ZrMo2O8 in Pmn21, +0.8% biaxial strain in the (001) plane
functional: B1WC
computed band-gap energy: 4.57 eV

tetragonal selenium(IV) oxide (SeO2) in P42/mbc, #135, shear strain of +2.25% between the [110] and [001] directions
functional: r2SCAN+D3(BJ)
computed band-gap energy: 4.05 eV

trigonal Cd3HgMg2S3Te3 in P31m, #157
functional: PBEsol
computed band-gap energy: 0.25 eV

MgCdSe2 in P-4m2, -3.6% biaxial strain in the (001) plane
functional: r²SCAN
computed band-gap energy: 2.01 eV

orthorhombic ordered Hg0.8Zn0.2S0.8Te0.2 in Imm2, #44
functional: r2SCANh
computed band-gap energy: 0.19 eV

tetragonal ordered NaMgP0.5Sb0.5 in P4mm, #99
functional: HSE06
computed band-gap energy: 1.46 eV

trigonal Ga9NAs8 in P31m, #157, (10-10) biaxial strain, ε∥ = +2.4%, ε⊥ = 0
functional: HSE03
computed band-gap energy: 0.00 eV

L12 SnNi3 in Pm-3m, #221, (001) biaxial strain, ε∥ = +3%, ε⊥ = 0
functional: r²SCAN
computed band-gap energy: 0.00 eV
experiment: unstrained SnNi3 (P63/mmc): band gap = 0 eV (metallic, no gap)

tetragonal TcKRb2O4 in I-4, #82
functional: HSE06
computed band-gap energy: 2.18 eV

cubic ZrYF6 in Fm-3m, #225, +0.5% uniaxial deformation along [110]
functional: HSE06
computed band-gap energy: 0.00 eV

cubic Cr4NbHf in F-43m, #216, (110) in-plane biaxial strain of +1.5%
functional: v2-sregTM
computed band-gap energy: 0.00 eV

Cs2KRbAu2P2 in Pm
functional: B1WC
computed band-gap energy: 1.58 eV

orthorhombic ordered In0.5Al0.5S in Pnma, #62, at the lattice parameters of InAlSe2
functional: PBEsol
computed band-gap energy: 1.15 eV

Ag2SnGeBr6 in R3
functional: WC
computed band-gap energy: 1.78 eV

monoclinic Zn2HgCd3Te6 in Cm, #8, (100) in-plane biaxial strain of +3%
functional: r2SCAN+SOC
computed band-gap energy: 0.54 eV

Cs2AgInCl6 double perovskite in Fm-3m
functional: HSE06@PBE
computed band-gap energy: 2.24 eV